DFT results

| crystal | symmetry | case | theory | remark | result | measured |
|---|---|---|---|---|---|---|
| tetragonal Ti<sub>2</sub>CN(110) | P4/mmm | 6.4 Å thin film | LDA | - | vacuum work function 3.75 eV | - |
| rock-salt ZrN | Fm-3m | neutral Zr vacancy, 32-atom cell | GGA-PBEsol | - | mean radial shift ⟨Δr⟩ of the defect's first neighbours (negative if inward) 0.061 Å; maximum host-atom displacement Δr<sub>max</sub> 0.061 Å | - |
| monoclinic ordered Ge<sub>0.3</sub>Si<sub>0.7</sub> | Cm | F<sub>i</sub><sup>0</sup>, Si-rich limit, 30-atom supercell | LDA | doubtful: it includes the strain energy of another functional's geometry | defect formation enthalpy ΔH<sub>f</sub> -1.95 eV | - |
| MgCdS2 | R3m | (11-20) surface, 4.1 Å film | HSEsol | - | computed bandgap 3.81 eV | - |
| rock salt titanium(IV) carbide(001) | - | 6.4 Å thin film | WC | - | N(E) within ~0.2 eV of E<sub>F</sub> 0.194 states/eV per atom | - |
| 1T-SnSe2 | P-3m1 | sheet, 1 layer | r2SCAN+rVV10 | - | VBM depth below vacuum 6.30 eV | - |
| orthorhombic TiTaSi<sub>2</sub>(100) | Immm | 5.4 Å thin film | WC | doubtful | N(E) within ~0.2 eV of E<sub>F</sub> 0.836 states/eV per atom | - |
| gallium monoarsenide(110) | - | 18.1 Å thin film | PW91 | - | CBM depth below vacuum 3.93 eV | electron affinity 4.07 eV (single crystal, (110) face, photoelectric threshold minus gap) |
| Si2CGe | Pmn21 | (100) surface, 6.7 Å film | GGA-PBE | - | CBM depth below vacuum 4.40 eV | - |
| zinc-blende BeSe | F-43m | - | GGA-PBE | - | a-axis length 5.181 Å; ρ 4.201 g/cm^3; nearest-neighbor distance averaged over all atoms 2.244 Å; average distance from Se to its 4 nearest neighbors 2.244 Å | a = 5.139 Å (sphalerite, 298 K), density 4.315 g/cm³ (sphalerite) |
| cubic red copper oxide | Pn-3m | - | GGA-PBEsol | - | V/N 12.6 Å^3/atom | volume 12.97 Å³/atom (diffraction) |
| cubic ordered K<sub>0.5</sub>Rb<sub>0.5</sub>Au(110) | Fm-3m | 5.8 Å thin film | r2SCAN+rVV10 | - | computed bandgap 1.38 eV | - |
| cubic ordered BaZr<sub>0.5</sub>Ti<sub>0.5</sub>O<sub>3</sub> | Fm-3m | Zr<sub>i</sub><sup>0</sup>, 30-site supercell | GGA-PBEsol | - | maximum host-atom displacement Δr<sub>max</sub> 0.989 Å | - |
| antifluorite dipotassium monosulfide(111) | - | 12.7 Å thin film | HSE06@PBE | - | VBM depth below vacuum 3.95 eV | - |
| rhombohedral BiSbSe<sub>3</sub> | R3m | two-dimensional crystal, 1L nanosheet | r²SCAN | doubtful | CBM depth below vacuum 4.83 eV | - |
| monoclinic NbMo<sub>3</sub>S<sub>3</sub>Se<sub>2</sub>Te<sub>3</sub> | Pm | - | rev-vdW-DF2 | - | V/N 22.3 Å^3/atom | - |
| ZnSnAs2 | P3m1 | (11-20) surface, 8.4 Å film | HSEsol | - | computed direct band gap 1.013 eV | bulk ZnSnAs2 (I-42d): band gap 0.7 eV |
| Be2CdZnSe4 | Cm | - | PBE+D3(BJ) | - | directional harmonic mean hole mass ⟨1/m<sub>h</sub>*⟩⁻¹ 0.368 m0 | - |
| trigonal In<sub>5</sub>GaP<sub>6</sub>(10-10) | P31m | 18.7 Å thin film | PET-MAD-S 1.6+D3(BJ) (machine-learned potential) | - | γ<sub>surf</sub> 0.81 J m⁻² | - |
| hexagonal ordered LaRu<sub>3</sub>Si<sub>1.5</sub>Ge<sub>0.5</sub> | P-6m2 | - | optB88-vdW | doubtful: it includes the strain energy of another functional's geometry | ΔH<sub>mix</sub> relative to LaRu<sub>3</sub>Ge<sub>2</sub> (P6/mmm) and LaRu<sub>3</sub>Si<sub>2</sub> (P6/mmm) 1.237 meV/atom | - |
| tetragonal FeNiTlS<sub>2</sub>(100) | I-4m2 | 5.5 Å thin film | GGA-PBE | not the ground state | vacuum work function 4.30 eV | - |
| trigonal tin monocarbide | P3m1 | N<sub>C</sub> (site 1 of 3), 16.7% N-doped | GGA-PBE | - | N(E) within ~0.4 eV of E<sub>F</sub> 0.220 states/eV per atom | - |
| orthorhombic zinc germanium dinitride(100) | - | 13.5 Å thin film | HSE06@PBE | - | VBM depth below vacuum 6.38 eV | - |
| trigonal Ir<sub>3</sub>Co<sub>8</sub>Ni<sub>3</sub> | P3m1 | Fe<sub>Co</sub> (site 2 of 8), 4.17% Fe-doped | GGA-PBE | - | N(E) within ~0.4 eV of E<sub>F</sub> 1.202 states/eV per atom; spin polarisation of the electronic states near the Fermi level -37.85 %; net spin magnetic moment per cell 51.27 μ_B; highest spin moment of any atom 2.637 μ_B | - |